formula & space group & system & functional & remark & result & lab value \\
\hline
tin selenide (Sn2Se3) & C2/m & - & DFT (LDA) & - & volume 24 Å³ per atom & - \\
AgCuHgPbSe4 & I-4 & - & optB86b-vdW & - & density of states within about 0.2 eV of the Fermi level 0.268 states/eV per atom & - \\
ScCu3Al2O6 & P-3m1 & - & HISS & - & calculated band gap 4.0 eV & - \\
Nb3Co intermetallic & Pm-3n & - & hybrid DFT (HSE06) & - & calculated band gap 0.0 eV & - \\
rocksalt SrO & Fm-3m & +1.6% biaxial (001) strain at constant perpendicular cell length & DFT-PBEsol & - & energy relative to the unstrained cell 5.581 meV/atom; mean in-plane stress, positive in tension 3.343 GPa & - \\
Ag2MgGeSe4 & I-4 & -0.8% strain applied along the [100] axis & DFT (LDA) & - & volume 25 Å³ per atom & - \\
V4Au intermetallic & I4/m & - & hybrid DFT (HSE06) & - & density of states within about 0.2 eV of the Fermi level 0.668 states/eV per atom & - \\
InLiSSe & I212121 & - & DFT-PBEsol & - & density 4.027 g/cm³; mean distance to the nearest neighbour 2.462 Å; lattice constant a 5.720 Å; lattice constant b 5.881 Å; lattice constant c 11.41 Å; mean distance from the Li site to its 4 nearest neighbours 2.474 Å & - \\
Hf2Zr3Rh intermetallic & R-3m & lattice parameters set to Hf2Ti3Rh values & OFR2 & - & density of states within about 0.2 eV of the Fermi level 0.934 states/eV per atom & - \\
Mg4LaY intermetallic & F-43m & ε_biax = -4.5% in the (110) plane & vdW-DF-C09 & - & volume 25 Å³ per atom & - \\
silver zinc indium sulfide (AgZn3InS5) & P1 & P = 4 GPa & DFT (r2SCAN) & - & calculated band gap 1.9 eV & - \\
cerium cobalt iridium germanide (CeCoIrGe2) & I-4m2 & - & PBEsol+SOC & - & density of states within about 0.2 eV of the Fermi level 1.508 states/eV per atom; largest spin moment on one atom 0.261 μB; largest orbital moment on one atom, in size 0.298 μB & - \\
platinum silicide (PtSi2) & Fm-3m & - & DFT-PBEsol & - & volume 16 Å³ per atom & - \\
TaPd6Sb & P4/mmm & - & LDA (VWN) & - & calculated band gap 0.0 eV & - \\
LaZr3 & P-6m2 & - & hybrid DFT (HSE06) & - & density of states within about 0.2 eV of the Fermi level 0.831 states/eV per atom; mean Fermi velocity 3.208 10⁵ m/s; shear modulus (Hill average) 33.72 GPa; Young's modulus (Hill average) 86.77 GPa; elastic constant C11 126.6 GPa; elastic constant C12 41.49 GPa & - \\
ZrAu & Pmma & - & HLE17 & - & density of states within about 0.2 eV of the Fermi level 1.116 states/eV per atom; mean Fermi velocity 3.349 10⁵ m/s & - \\
Co5Ga intermetallic & Cmmm & - & PBEsol+SOC & - & net moment 1.1 μB per atom & - \\
Ti2Ir intermetallic & I4/mcm & lattice parameters set to Zr2Ir values & PBEsol+DMFT & - & largest lasting moment of a d shell in the paramagnet 0.290 μB; largest instantaneous moment of a d shell 1.626 μB; mass enhancement of the quasiparticles 1.327 & - \\
GeSiO4 & P2/c & - & DFT (r2SCAN) & - & lattice constant a 4.201 Å; lattice constant b 5.183 Å; lattice constant c 4.625 Å; density 5.432 g/cm³; mean distance to the nearest neighbour 1.784 Å; β of the conventional cell 91.25 ° & - \\
tantalum niobium nitride (TaNbN) & P4/nmm & - & optPBE-vdW & - & energy of formation -0.8 eV per atom & - \\
In2S & Cmcm & - & DFT (r2SCAN) & without LO-TO splitting & top optical phonon 163 cm⁻¹ & - \\
silver mercury iodide (AgHg2I5) & P1 & - & AM05+U & - & calculated band gap 1.5 eV & - \\
cadmium indium telluride (CdIn2Te4) & I4/m & - & DFT-PBEsol & - & calculated band gap 0.4 eV & CdIn2Te4 (I-4): band gap = 1.26 eV \\
InAgTeSe & P1 & - & DFT-PBEsol & - & volume 24 Å³ per atom & - \\